Relaxed structures from a DFT study of Cd on C's site in Si2CN4 (Aea2)

They can include metastable forms and reference structures, such as a clean host or a free molecule. Learned potentials proposed many of the starting structures, and made any amorphous part.

A periodic cell (C23CdN96Si48, charge -1, atomic moments summing to 0.7 μB), relaxed in r2SCAN:
168
Lattice="0 -13.9259 0 0 0 -14.5487 10.9346 -6.963 -7.2743" pbc="T T T"
N 10.632 -8.38 -21.21
N 10.233 -17.093 -21.068
Si 7.646 -18.159 -19.382
Si 10.342 -16.712 -19.388
Si 8.725 -9.869 -19.445
N 8.3 -8.248 -19.216
C 8.152 -7.055 -19.179
N 10.495 -15.049 -19.113
C 10.883 -13.909 -19.144
N 7.997 -5.86 -19.085
N 7.497 -10.806 -18.662
N 10.223 -10.223 -18.659
N 8.843 -17.169 -18.642
Si 8.698 -16.774 -16.975
Si 7.673 -11.128 -16.982
Si 10.403 -9.796 -17.006
Si 4.999 -9.743 -17.047
N 5.592 -8.154 -17.012
Si 5.959 -4.155 -16.958
N 10.786 -8.16 -16.804
C 5.563 -6.961 -16.846
C 10.908 -6.956 -16.819
N 8.288 -15.15 -16.722
C 8.176 -13.95 -16.739
N 8.061 -12.749 -16.693
N 5.553 -5.768 -16.645
N 3.474 -9.94 -16.253
N 7.48 -17.734 -16.216
N 10.216 -17.112 -16.224
N 6.155 -10.751 -16.248
N 8.89 -10.141 -16.244
N 4.766 -3.135 -16.228
N 3.845 -7.678 -14.694
Si 10.379 -16.761 -14.552
Si 4.94 -16.686 -14.551
Si 5.986 -11.068 -14.565
Si 8.741 -9.788 -14.569
Si 3.433 -9.339 -14.597
Si 2.225 -4.031 -14.55
Si 7.634 -18.079 -14.541
Si 0.859 -10.548 -14.461
C 3.244 -6.65 -14.487
N 5.42 -15.089 -14.311
N 10.756 -15.132 -14.276
C 5.504 -13.886 -14.319
C 10.927 -13.939 -14.319
N 5.608 -12.688 -14.265
N 8.391 -8.157 -14.297
C 8.187 -6.969 -14.309
N 7.993 -5.78 -14.259
N 2.677 -5.616 -14.238
Cd 0.806 -13.721 -13.874
N 6.117 -17.708 -13.8
N 8.863 -17.117 -13.797
N 1.597 -11.909 -13.76
N 7.522 -10.749 -13.828
N 4.805 -10.082 -13.821
N 10.252 -10.148 -13.809
N 0.69 -3.829 -13.809
N 3.403 -3.01 -13.801
N 2.025 -9.546 -13.706
Si 2.134 -11.052 -12.31
Si 7.665 -11.123 -12.156
Si 8.714 -16.768 -12.118
Si 4.923 -9.788 -12.134
Si 10.397 -9.789 -12.13
Si 0.565 -4.158 -12.125
Si 5.96 -4.149 -12.126
Si 3.265 -2.695 -12.105
C 8.193 -13.948 -11.903
N 8.062 -12.749 -11.903
N 10.77 -8.16 -11.861
C 5.452 -6.97 -11.87
N 5.562 -5.766 -11.863
N 8.327 -15.145 -11.842
N 2.916 -15.001 -11.841
N 5.344 -8.169 -11.809
N 0.313 -5.797 -11.833
C 2.776 -13.799 -11.644
N 2.587 -12.628 -11.451
N 7.494 -17.746 -11.386
N 10.234 -17.121 -11.366
N 6.149 -10.777 -11.415
N 0.681 -10.622 -11.376
N 3.423 -10.167 -11.419
N 8.879 -10.156 -11.392
N 2.054 -3.704 -11.38
N 4.777 -3.143 -11.373
Si 3.235 -9.82 -9.761
Si 7.656 -18.133 -9.718
Si 4.943 -16.769 -9.688
Si 10.384 -16.75 -9.689
Si 0.516 -11.086 -9.747
Si 5.963 -11.141 -9.748
Si 8.708 -9.849 -9.706
Si 2.209 -4.147 -9.722
C 5.456 -13.961 -9.464
C 10.931 -13.927 -9.457
N 5.597 -12.767 -9.491
N 0.086 -12.718 -9.505
N 2.884 -8.174 -9.485
C 2.73 -6.979 -9.524
C 8.175 -7.036 -9.466
N 2.583 -5.779 -9.5
N 7.99 -5.845 -9.481
N 5.318 -15.156 -9.371
N 10.611 -15.089 -9.431
N 8.363 -8.224 -9.386
N 6.15 -17.763 -8.953
N 8.89 -17.206 -8.954
N 7.478 -10.816 -8.983
N 2.011 -10.744 -8.957
N 4.75 -10.18 -8.986
N 10.21 -10.232 -8.958
N 0.694 -3.787 -8.962
N 3.427 -3.201 -8.948
Si 8.72 -16.851 -7.278
Si 7.596 -11.233 -7.318
Si 2.17 -11.119 -7.297
Si 10.334 -9.902 -7.269
Si 4.908 -9.837 -7.311
Si 0.534 -4.153 -7.289
Si 5.988 -4.21 -7.278
Si 3.274 -2.835 -7.278
N 8.203 -15.257 -7.065
C 8.062 -14.064 -7.107
C 2.729 -13.94 -7.053
N 7.896 -12.871 -7.098
C 5.441 -7.023 -7.062
N 2.92 -15.131 -7.011
N 2.541 -12.75 -7.03
N 5.319 -8.221 -7.036
N 0.165 -5.782 -7.024
N 5.563 -5.824 -7.029
N 6.102 -10.83 -6.558
N 3.391 -10.156 -6.552
N 7.514 -17.838 -6.522
N 0.665 -10.764 -6.522
N 8.835 -10.346 -6.544
N 2.045 -3.789 -6.532
N 4.786 -3.218 -6.528
Si 4.941 -16.78 -4.856
Si 5.986 -11.157 -4.874
Si 3.269 -9.777 -4.882
Si 2.204 -4.133 -4.853
Si 0.539 -11.102 -4.836
N 5.364 -15.171 -4.596
C 5.489 -13.973 -4.618
C 0.019 -13.93 -4.599
N 5.618 -12.777 -4.575
N 2.96 -8.131 -4.637
C 2.783 -6.94 -4.636
N 2.618 -5.746 -4.577
N 0.209 -12.74 -4.548
N 6.124 -17.777 -4.097
N 2.039 -10.685 -4.093
N 4.771 -10.188 -4.144
N 0.684 -3.793 -4.106
N 3.408 -3.138 -4.111
Si 2.264 -10.971 -2.398
Si 0.553 -4.149 -2.425
Si 3.265 -2.731 -2.442
N 2.941 -15.011 -2.192
C 2.821 -13.806 -2.229
N 2.696 -12.607 -2.199
N 0.315 -5.801 -2.158
N 2.039 -3.675 -1.679
N 0.75 -10.62 -1.644

A periodic cell (C23CdN96Si48, charge +1, atomic moments summing to 0.6 μB), relaxed in r2SCAN:
168
Lattice="0 -13.9259 0 0 0 -14.5487 10.9346 -6.963 -7.2743" pbc="T T T"
N 10.83 -19.464 -21.15
N 10.239 -16.945 -21.084
Si 7.655 -18.064 -19.384
Si 10.372 -16.7 -19.371
Si 8.754 -9.768 -19.416
N 8.357 -8.147 -19.189
C 8.195 -6.952 -19.176
N 8.031 -5.76 -19.102
N 10.741 -15.1 -19.031
C 10.907 -13.91 -19.007
N 7.528 -10.726 -18.659
N 10.274 -10.105 -18.667
N 8.868 -17.092 -18.639
Si 8.712 -16.727 -16.961
Si 7.681 -11.089 -16.982
Si 4.946 -9.753 -16.978
Si 10.416 -9.759 -16.979
Si 5.979 -4.122 -16.969
C 10.928 -20.868 -16.74
N 8.327 -15.107 -16.692
C 8.182 -13.911 -16.731
N 8.031 -12.715 -16.709
N 5.288 -8.129 -16.695
N 10.782 -8.138 -16.698
C 5.438 -6.932 -16.728
N 5.581 -5.737 -16.695
N 7.493 -17.702 -16.222
N 10.228 -17.089 -16.217
N 6.163 -10.723 -16.234
N 3.426 -10.126 -16.222
N 8.902 -10.127 -16.23
N 4.759 -3.134 -16.227
Si 7.651 -18.08 -14.552
Si 6.012 -11.107 -14.563
Si 4.92 -16.734 -14.541
Si 10.387 -16.747 -14.537
Si 0.535 -10.945 -14.512
Si 3.292 -9.791 -14.542
Si 8.742 -9.787 -14.547
Si 2.243 -4.214 -14.537
N 5.283 -15.113 -14.264
N 10.766 -15.127 -14.253
C 5.46 -13.922 -14.316
N 5.62 -12.729 -14.312
N 8.362 -8.168 -14.259
C 2.823 -6.991 -14.313
C 8.19 -6.975 -14.309
N 2.783 -5.788 -14.324
N 8.018 -5.782 -14.295
N 2.868 -8.192 -14.237
N 6.132 -17.716 -13.804
N 8.871 -17.122 -13.794
N 2.062 -10.762 -13.798
N 7.527 -10.775 -13.812
N 10.26 -10.152 -13.805
N 4.795 -10.147 -13.801
N 0.696 -4.023 -13.771
N 3.39 -3.154 -13.803
Si 8.715 -16.801 -12.113
Si 7.665 -11.156 -12.139
Si 2.185 -11.103 -12.105
Si 4.943 -9.799 -12.121
Si 10.42 -9.842 -12.125
Si 0.541 -4.188 -12.064
Si 5.976 -4.168 -12.132
Si 3.266 -2.817 -12.114
N 2.881 -15.118 -11.852
C 8.203 -13.98 -11.87
C 2.711 -13.926 -11.877
N 8.037 -12.784 -11.868
N 2.527 -12.734 -11.864
C 5.45 -6.983 -11.89
N 5.567 -5.784 -11.879
N 8.374 -15.173 -11.806
N 5.331 -8.182 -11.841
N 10.853 -8.233 -11.795
N 0.134 -5.758 -11.63
N 7.499 -17.783 -11.375
N 10.229 -17.207 -11.377
N 6.15 -10.786 -11.387
N 0.671 -10.713 -11.379
N 3.419 -10.151 -11.382
N 8.889 -10.184 -11.397
N 2.062 -3.792 -11.366
N 4.784 -3.175 -11.377
Si 7.638 -18.191 -9.705
Si 10.375 -16.878 -9.707
Si 4.956 -16.757 -9.698
Si 0.51 -11.086 -9.701
Si 5.972 -11.117 -9.707
Si 8.766 -9.89 -9.712
Si 3.254 -9.773 -9.709
Si 2.219 -4.141 -9.687
C 5.488 -13.941 -9.456
N 2.891 -8.149 -9.451
C 8.305 -7.075 -9.46
C 2.745 -6.953 -9.455
N 7.932 -5.928 -9.49
N 10.729 -15.267 -9.371
N 5.352 -15.138 -9.433
N 0.142 -12.71 -9.448
N 5.629 -12.744 -9.415
N 8.719 -8.215 -9.377
N 2.603 -5.757 -9.399
N 2.028 -10.729 -8.959
N 7.468 -10.713 -8.953
N 10.191 -10.539 -8.975
N 4.758 -10.148 -8.957
N 0.696 -3.775 -8.96
N 3.432 -3.159 -8.954
N 6.148 -17.76 -8.944
N 8.889 -17.27 -8.94
Si 8.691 -16.739 -7.309
Si 2.197 -11.099 -7.288
Si 7.643 -11.104 -7.287
Si 10.432 -10.067 -7.325
Si 4.924 -9.773 -7.286
Si 0.543 -4.151 -7.289
Si 5.993 -4.149 -7.257
Si 3.273 -2.797 -7.283
N 8.222 -15.127 -7.189
N 10.199 -20.338 -7.099
C 8.131 -13.926 -7.137
N 2.894 -15.105 -7.006
C 2.74 -13.911 -7.046
N 2.587 -12.716 -7.022
N 8.033 -12.728 -7.041
N 5.294 -8.149 -7.029
C 0.007 -6.971 -7.031
C 5.454 -6.955 -7.023
N 0.185 -5.779 -7.02
N 5.616 -5.763 -6.955
N 7.516 -17.715 -6.514
N 0.676 -10.77 -6.532
N 6.147 -10.73 -6.524
N 8.91 -10.174 -6.54
N 3.409 -10.125 -6.532
N 2.057 -3.774 -6.544
N 4.785 -3.154 -6.52
Si 0.541 -11.158 -4.867
Si 3.262 -9.767 -4.859
Si 2.232 -4.155 -4.882
Si 4.931 -16.715 -4.844
Si 6.005 -11.082 -4.847
C 5.459 -13.899 -4.598
N 0.244 -12.806 -4.596
N 5.627 -12.707 -4.582
N 2.861 -8.155 -4.568
C 2.784 -6.953 -4.637
N 2.717 -5.75 -4.642
C 0.069 -0.073 -4.603
N 5.281 -15.091 -4.543
N 6.137 -17.695 -4.094
N 2.043 -10.742 -4.106
N 4.779 -10.117 -4.103
N 0.698 -3.886 -4.127
N 3.4 -3.139 -4.101
Si 0.584 -4.342 -2.477
Si 2.235 -11.088 -2.442
Si 3.24 -2.84 -2.423
N 2.74 -12.721 -2.26
N 0.494 -6.008 -2.281
C 2.793 -13.915 -2.248
C 0.129 -7.153 -2.219
N 2.715 -15.133 -2.091
N 0.695 -10.863 -1.669
N 2.032 -3.814 -1.664
Cd 0.666 -1.06 -0.786

A periodic cell (C11CdN48Si24, charge -2), relaxed in r2SCAN with forces of up to 0.21 eV/Å left:
84
Lattice="10.9346 0 0 5.4673 -6.963 -7.2743 5.4673 6.963 -7.2743" pbc="T T T"
C 16.393 0.03 -14.321
Cd 21.328 -0.146 -13.863
C 13.719 0.106 -11.881
N 13.764 -1.104 -11.833
N 18.884 1.129 -11.777
N 13.691 1.31 -11.837
C 19.129 -0.055 -11.601
N 19.377 -1.215 -11.395
Si 13.178 -4.174 -9.703
Si 7.731 -4.021 -9.747
Si 10.468 -2.82 -9.735
Si 15.911 -2.792 -9.664
N 10.856 1.205 -9.686
Si 11.429 2.805 -9.749
Si 16.943 2.865 -9.665
Si 14.147 4.075 -9.652
Si 8.753 4.219 -9.725
C 10.916 -0.001 -9.618
N 10.974 -1.204 -9.517
N 16.13 -1.132 -9.36
C 16.419 0.038 -9.393
N 16.704 1.213 -9.36
N 10.256 3.813 -8.955
N 11.672 -3.796 -8.936
N 17.168 -3.709 -8.949
N 14.404 -3.245 -8.938
N 8.967 -3.104 -8.939
N 12.949 3.019 -8.948
N 7.509 3.314 -8.943
N 15.661 3.73 -8.892
N 12.632 0.751 -7.36
Si 11.48 -4.136 -7.256
Si 14.24 -2.932 -7.255
Si 8.845 -2.666 -7.284
Si 12.987 2.432 -7.289
Si 7.686 2.962 -7.272
Si 10.436 4.175 -7.278
Si 6.138 -4.185 -7.245
C 13.229 -0.287 -7.171
Si 15.554 3.691 -7.159
N 8.671 -0.99 -7.13
C 8.404 0.182 -7.111
N 10.948 -5.726 -7.008
N 8.169 1.361 -7.042
N 10.898 5.788 -7.029
N 13.792 -1.329 -6.942
N 6.278 -5.735 -6.8
N 13.022 -3.918 -6.508
N 7.582 -3.47 -6.501
N 15.758 -3.205 -6.543
N 10.341 -3.08 -6.499
N 6.178 3.216 -6.511
N 11.592 3.159 -6.523
N 8.895 3.939 -6.52
N 14.386 2.686 -6.403
N 14.872 5.068 -6.446
Si 14.309 4.183 -5.026
Si 7.702 -4.061 -4.903
Si 4.943 -2.825 -4.887
Si 13.143 -4.214 -4.808
Si 10.431 -2.75 -4.805
Si 6.061 2.804 -4.843
Si 11.498 2.911 -4.821
Si 8.748 4.249 -4.827
N 5.202 -1.172 -4.626
C 5.531 -0.013 -4.643
N 5.88 1.139 -4.598
N 10.826 -1.121 -4.516
C 10.959 0.082 -4.539
N 11.089 1.281 -4.494
N 6.201 -3.703 -4.106
N 11.634 -3.749 -4.07
N 3.441 -3.215 -4.104
N 8.913 -3.114 -4.07
N 7.572 3.214 -4.093
N 12.999 3.322 -4.131
N 4.811 3.688 -4.088
N 10.272 3.899 -4.091
C 2.833 0.104 -2.299
N 2.717 1.3 -2.335
N 2.973 -1.099 -2.237
C 8.129 -0.066 -2.193
N 8.05 1.142 -2.193
N 8.199 -1.269 -2.136

A periodic cell (C11CdN48Si24, charge +4), relaxed in HSE06 with forces of up to 0.11 eV/Å left:
84
Lattice="10.9346 0 0 5.4673 -6.963 -7.2743 5.4673 6.963 -7.2743" pbc="T T T"
C 16.353 0.071 -14.285
N 10.878 -0.034 -13.954
N 19.211 -1.171 -12.018
C 19.113 0.022 -11.956
N 19.037 1.218 -11.872
N 13.841 -1.161 -11.785
C 13.668 0.025 -11.829
N 13.48 1.213 -11.839
Si 16.965 2.62 -9.751
Si 7.713 -4.104 -9.701
Si 13.087 -4.128 -9.685
Si 15.844 -2.904 -9.713
Si 10.392 -2.716 -9.69
Si 11.382 2.899 -9.698
Si 8.654 4.152 -9.691
Si 14.162 4.188 -9.689
N 16.334 -1.328 -9.383
N 10.717 -1.087 -9.431
C 16.439 -0.141 -9.421
C 10.893 0.1 -9.416
N 16.547 1.058 -9.385
N 11.069 1.287 -9.346
N 10.174 3.907 -8.957
N 17.077 -3.915 -8.938
N 11.597 -3.722 -8.946
N 14.358 -3.253 -8.931
N 8.872 -3.115 -8.936
N 7.469 3.133 -8.943
N 12.885 3.363 -8.949
N 15.706 3.629 -8.949
Si 11.447 -4.101 -7.273
Si 6.059 -3.808 -7.265
Si 8.749 -2.763 -7.258
Si 14.15 -2.78 -7.29
Si 7.708 2.786 -7.26
Si 12.992 2.831 -7.319
Si 15.712 3.439 -7.28
Si 10.329 4.246 -7.268
C 13.647 0.039 -7.173
N 13.498 1.233 -7.215
N 13.829 -1.14 -7.094
N 11.069 -5.709 -6.995
C 8.208 0.005 -6.993
N 8.142 1.2 -6.987
N 10.697 5.851 -6.98
N 8.268 -1.191 -6.932
N 5.622 -5.936 -6.789
N 7.531 -3.776 -6.499
N 12.962 -3.743 -6.522
N 10.248 -3.113 -6.514
N 15.677 -3.139 -6.504
N 6.153 3.078 -6.476
N 11.543 3.239 -6.539
N 14.288 3.707 -6.513
N 8.817 3.858 -6.518
Si 13.132 -4.139 -4.865
Si 11.44 2.843 -4.884
Si 7.647 -4.129 -4.797
Si 4.892 -2.758 -4.806
Si 10.394 -2.83 -4.846
N 11.132 1.152 -4.782
Si 8.693 4.173 -4.827
Si 14.164 4.173 -4.836
C 10.987 -0.017 -4.691
Si 5.961 2.821 -4.747
N 5.284 -1.147 -4.567
C 5.404 0.043 -4.543
N 5.509 1.236 -4.461
N 10.884 -1.218 -4.432
N 6.109 -3.754 -4.106
N 11.594 -3.836 -4.099
N 3.362 -3.114 -4.092
N 8.862 -3.112 -4.08
N 7.489 3.184 -4.078
N 12.945 3.187 -4.091
N 10.201 3.713 -4.096
N 4.753 3.865 -4.096
Cd 11.23 -1.254 -2.165
C 2.698 0.029 -2.18
N 7.938 1.131 -2.171
N 2.73 1.207 -2.204
N 2.496 -1.198 -2.097
C 8.375 0.037 -2.134
N 8.929 -1.078 -2.038

A periodic cell (C11CdN48Si24, charge +3, net moment 1 μB), relaxed in HSE06 with forces of up to 0.13 eV/Å left:
84
Lattice="10.9346 0 0 5.4673 -6.963 -7.2743 5.4673 6.963 -7.2743" pbc="T T T"
C 16.333 0.09 -14.289
N 19.225 -1.197 -12.02
C 19.118 -0.003 -11.966
N 19.011 1.188 -11.878
N 13.856 -1.167 -11.766
C 13.673 0.018 -11.806
N 13.491 1.205 -11.795
Si 7.709 -4.109 -9.688
Si 13.084 -4.12 -9.673
Si 15.866 -2.895 -9.691
Si 10.385 -2.72 -9.685
Si 16.971 2.663 -9.735
Si 11.385 2.893 -9.694
Si 8.675 4.162 -9.707
Si 14.143 4.177 -9.686
N 10.714 -1.086 -9.471
N 16.302 -1.282 -9.424
C 16.417 -0.096 -9.413
C 10.87 0.102 -9.437
N 16.53 1.106 -9.334
N 11.022 1.291 -9.346
N 10.193 3.919 -8.952
N 17.091 -3.894 -8.942
N 11.596 -3.7 -8.929
N 14.365 -3.25 -8.93
N 8.873 -3.109 -8.923
N 7.49 3.149 -8.943
N 12.902 3.293 -8.937
N 15.719 3.697 -8.946
Si 11.427 -4.077 -7.257
Si 14.18 -2.822 -7.276
Si 7.722 2.806 -7.263
Si 13 2.796 -7.3
Si 15.735 3.487 -7.281
Si 10.349 4.251 -7.262
N 5.609 -6.893 -7.242
Si 6.033 -4.063 -7.248
Si 8.718 -2.766 -7.238
N 13.439 1.185 -7.154
N 13.854 -1.177 -7.061
C 13.635 -0.003 -7.128
N 10.98 -5.681 -7
C 8.192 0.016 -6.984
N 8.128 1.213 -6.976
N 10.744 5.858 -6.986
N 8.252 -1.179 -6.926
N 5.714 -5.832 -6.808
N 7.531 -3.802 -6.496
N 12.958 -3.767 -6.523
N 15.692 -3.212 -6.515
N 10.248 -3.059 -6.494
N 6.17 3.113 -6.474
N 11.551 3.233 -6.528
N 14.305 3.673 -6.506
N 8.833 3.872 -6.512
Si 13.135 -4.16 -4.865
Si 11.44 2.841 -4.869
Si 7.653 -4.143 -4.802
Si 4.908 -2.799 -4.839
Si 10.401 -2.814 -4.812
N 11.126 1.146 -4.788
Si 5.97 2.811 -4.753
Si 14.167 4.146 -4.831
Si 8.706 4.173 -4.816
N 5.267 -1.168 -4.617
C 5.407 0.019 -4.597
C 10.977 -0.016 -4.629
N 5.53 1.212 -4.527
N 10.86 -1.203 -4.311
N 6.128 -3.751 -4.09
N 11.603 -3.841 -4.096
N 3.384 -3.154 -4.1
N 8.868 -3.131 -4.071
N 7.491 3.185 -4.073
N 12.95 3.169 -4.087
N 10.212 3.725 -4.081
N 4.753 3.836 -4.087
N 2.571 -1.188 -2.169
C 2.75 0.033 -2.215
N 7.857 1.144 -2.153
N 2.76 1.218 -2.195
N 8.736 -1.101 -2.054
C 8.239 0.025 -2.133
Cd 11.175 -1.041 -1.975

A periodic cell (C11CdN48Si24, charge +2), relaxed in HSE06 with forces of up to 0.43 eV/Å left:
84
Lattice="10.9346 0 0 5.4673 -6.963 -7.2743 5.4673 6.963 -7.2743" pbc="T T T"
C 16.374 0.014 -14.327
N 10.494 0.535 -13.346
N 13.427 1.19 -11.982
N 19.229 -1.181 -11.876
C 13.633 0.008 -11.92
C 19.096 0.007 -11.906
N 19.004 1.203 -11.909
N 13.814 -1.175 -11.842
Si 16.922 2.688 -9.754
Si 13.104 -4.202 -9.717
Si 7.688 -4.097 -9.742
Si 15.809 -2.862 -9.742
Si 10.412 -2.793 -9.727
Si 11.401 2.837 -9.728
Si 8.677 4.136 -9.721
Si 14.182 4.105 -9.714
C 16.49 -0.119 -9.485
C 10.915 0.015 -9.492
N 16.812 1.029 -9.541
N 11.045 1.206 -9.498
N 16.199 -1.276 -9.369
N 10.786 -1.177 -9.441
N 11.599 -3.8 -8.971
N 17.069 -3.832 -8.965
N 14.334 -3.248 -8.959
N 8.884 -3.147 -8.969
N 12.893 3.242 -8.979
N 15.614 3.483 -8.977
N 10.181 3.804 -8.975
N 7.439 3.214 -8.943
Cd 6.421 5.742 -8
Si 11.458 -4.151 -7.294
Si 6.036 -3.727 -7.302
Si 8.78 -2.783 -7.294
Si 14.121 -2.758 -7.325
Si 7.657 2.768 -7.281
Si 13.072 2.856 -7.314
Si 15.845 3.917 -7.325
Si 10.346 4.17 -7.297
N 13.71 -1.148 -7.129
C 8.271 0.002 -7.069
C 13.592 0.045 -7.122
N 8.187 1.193 -7.094
N 13.474 1.236 -7.067
N 10.691 5.8 -7.065
N 11.109 -5.77 -6.992
N 8.357 -1.19 -6.993
N 5.408 -5.588 -6.646
N 12.975 -3.775 -6.551
N 8.806 3.837 -6.551
N 14.323 3.809 -6.552
N 7.513 -3.734 -6.544
N 10.254 -3.175 -6.534
N 15.672 -3.021 -6.533
N 6.109 2.975 -6.522
N 11.567 3.203 -6.549
Si 7.64 -4.121 -4.851
Si 13.107 -4.149 -4.882
Si 10.393 -2.821 -4.855
Si 11.438 2.806 -4.884
Si 8.688 4.149 -4.857
Si 14.174 4.17 -4.873
Si 4.88 -2.756 -4.813
Si 5.965 2.786 -4.821
N 10.799 -1.208 -4.558
C 10.948 -0.018 -4.622
N 11.112 1.17 -4.616
C 5.405 0.02 -4.477
N 5.214 -1.163 -4.448
N 5.58 1.198 -4.429
N 6.102 -3.771 -4.143
N 11.591 -3.828 -4.127
N 3.364 -3.16 -4.116
N 8.859 -3.165 -4.125
N 7.485 3.169 -4.11
N 12.949 3.197 -4.127
N 10.204 3.749 -4.128
N 4.761 3.818 -4.133
C 2.779 0.043 -2.28
N 2.682 1.224 -2.268
C 8.283 -0.042 -2.183
N 7.999 1.121 -2.208
N 2.739 -1.174 -2.134
N 8.609 -1.199 -2.097

A periodic cell (C11CdN48Si24, charge +1, net moment 1 μB), relaxed in HSE06 with forces of up to 0.21 eV/Å left:
84
Lattice="10.9346 0 0 5.4673 -6.963 -7.2743 5.4673 6.963 -7.2743" pbc="T T T"
C 16.375 0.029 -14.301
N 19.275 -1.155 -11.914
C 13.616 -0.013 -11.871
C 19.168 0.039 -11.933
N 13.42 1.172 -11.878
N 19.064 1.233 -11.902
N 13.802 -1.198 -11.835
Si 16.947 2.664 -9.753
Si 13.106 -4.224 -9.697
Si 7.695 -4.081 -9.728
Si 15.834 -2.901 -9.716
Si 10.416 -2.767 -9.707
Si 11.395 2.871 -9.712
Si 14.206 4.086 -9.707
Si 8.659 4.164 -9.694
N 16.853 0.997 -9.573
C 16.496 -0.141 -9.505
C 10.903 0.052 -9.465
N 16.16 -1.285 -9.389
N 10.777 -1.142 -9.432
N 11.03 1.244 -9.445
N 11.61 -3.773 -8.957
N 17.095 -3.841 -8.956
N 8.892 -3.133 -8.951
N 12.893 3.266 -8.962
N 15.619 3.419 -8.974
N 10.177 3.849 -8.954
N 14.355 -3.303 -8.941
N 7.457 3.188 -8.934
Cd 6.205 5.89 -7.978
Si 11.468 -4.128 -7.279
Si 5.99 -3.935 -7.255
Si 8.746 -2.806 -7.267
Si 14.157 -2.765 -7.316
Si 7.676 2.755 -7.27
Si 13.084 2.856 -7.303
Si 15.879 3.883 -7.324
Si 10.347 4.184 -7.269
N 13.699 -1.152 -7.192
C 13.581 0.039 -7.155
N 15.681 -6.37 -7.124
C 8.271 -0.015 -7.051
N 8.23 1.18 -7.09
N 13.453 1.228 -7.079
N 11.118 -5.755 -6.995
N 8.32 -1.208 -6.958
N 10.684 5.814 -7.011
N 5.36 -5.504 -6.642
N 7.515 -3.785 -6.528
N 12.98 -3.747 -6.534
N 10.248 -3.172 -6.525
N 15.696 -2.984 -6.532
N 6.127 2.926 -6.505
N 11.583 3.219 -6.535
N 8.823 3.815 -6.526
N 14.35 3.775 -6.541
Si 13.134 -4.129 -4.87
Si 11.463 2.811 -4.87
Si 14.202 4.188 -4.873
Si 7.63 -4.147 -4.84
Si 10.393 -2.832 -4.845
Si 4.893 -2.748 -4.823
Si 5.971 2.781 -4.801
Si 8.697 4.131 -4.834
C 10.973 -0.024 -4.62
N 11.17 1.16 -4.621
N 10.794 -1.21 -4.547
N 5.262 -1.154 -4.448
C 5.4 0.034 -4.446
N 5.521 1.221 -4.364
N 11.606 -3.829 -4.123
N 6.111 -3.745 -4.116
N 8.865 -3.19 -4.115
N 3.369 -3.115 -4.096
N 7.497 3.144 -4.091
N 12.968 3.23 -4.117
N 10.215 3.723 -4.112
N 4.784 3.843 -4.117
N 2.71 1.236 -2.276
C 8.29 -0.064 -2.174
C 2.748 0.051 -2.249
N 7.924 1.078 -2.198
N 2.655 -1.164 -2.085
N 8.688 -1.204 -2.107

A periodic cell (C11CdN48Si24), relaxed in HSE06 with forces of up to 0.11 eV/Å left:
84
Lattice="10.9346 0 0 5.4673 -6.963 -7.2743 5.4673 6.963 -7.2743" pbc="T T T"
C 16.392 0.006 -14.393
N 10.962 -0.523 -12.086
N 10.861 0.565 -12.11
N 13.876 -1.155 -11.978
N 18.908 1.169 -11.995
N 19.154 -1.213 -11.856
C 13.769 0.039 -11.939
C 19.005 -0.024 -11.943
N 13.614 1.227 -11.862
Si 7.647 -4.159 -9.77
Si 13.108 -4.107 -9.766
Si 15.869 -2.821 -9.756
Si 16.912 2.821 -9.76
Si 8.726 4.119 -9.763
Si 14.207 4.172 -9.768
Si 10.359 -2.8 -9.729
Si 11.484 2.828 -9.73
N 16.238 -1.191 -9.492
C 16.389 -0.002 -9.53
N 16.539 1.188 -9.522
N 10.686 -1.163 -9.386
C 10.922 0.014 -9.379
N 11.156 1.192 -9.386
N 11.602 -3.751 -9.008
N 17.076 -3.8 -9.029
N 8.85 -3.194 -8.999
N 14.347 -3.175 -9.009
N 7.499 3.17 -9.011
N 12.991 3.223 -8.998
N 10.239 3.777 -9.008
N 15.705 3.794 -9.024
Si 5.953 -4.339 -7.37
Si 15.893 4.346 -7.37
Si 11.441 -4.128 -7.338
Si 8.667 -2.84 -7.323
Si 14.208 -2.813 -7.329
Si 7.638 2.824 -7.327
Si 13.176 2.856 -7.325
Si 10.401 4.142 -7.335
N 11.113 -5.772 -7.094
N 8.288 -1.205 -7.052
N 13.905 -1.16 -7.078
C 8.117 -0.015 -7.085
C 13.73 0.029 -7.098
N 7.939 1.173 -7.069
N 13.561 1.219 -7.072
N 10.738 5.784 -7.096
N 7.474 -3.855 -6.587
N 12.949 -3.741 -6.586
N 15.7 -3.278 -6.585
N 10.203 -3.19 -6.589
N 11.637 3.193 -6.589
N 6.146 3.291 -6.584
N 8.893 3.759 -6.583
N 14.369 3.868 -6.586
Si 7.678 -4.13 -4.903
Si 13.117 -4.138 -4.921
Si 4.944 -2.837 -4.927
Si 10.399 -2.809 -4.923
Si 11.448 2.818 -4.919
Si 5.962 2.857 -4.927
Si 14.165 4.149 -4.902
Si 8.729 4.154 -4.917
N 5.283 -1.181 -4.714
N 10.826 -1.187 -4.705
C 5.449 0.01 -4.74
C 10.925 0.007 -4.711
N 5.612 1.201 -4.727
N 11.024 1.201 -4.661
N 11.611 -3.778 -4.163
N 3.429 -3.213 -4.16
N 8.876 -3.123 -4.176
N 12.971 3.138 -4.176
N 7.479 3.228 -4.163
N 10.238 3.792 -4.163
N 6.175 -3.759 -4.129
N 4.736 3.786 -4.128
C 2.729 -0.02 -2.271
C 8.184 0.031 -2.271
N 7.98 1.211 -2.258
N 2.876 -1.21 -2.239
N 8.416 -1.146 -2.214
N 2.554 1.167 -2.231
Cd 10.924 0 -0.251
